Computed values

| compound | space group | case | experimental value | method | average volume per atom [Å3/atom] |
|---|---|---|---|---|---|
| InGa5N6 | Cm | +1% uniaxial strain along [100] | - | MACE-MPA-0 (machine-learned potential) | 12.3 |
| diamond cubic Si | Fd-3m | - | volume = 20.02 Å³/atom (diffraction) | GFN1-xTB (tight binding) | 22.0 |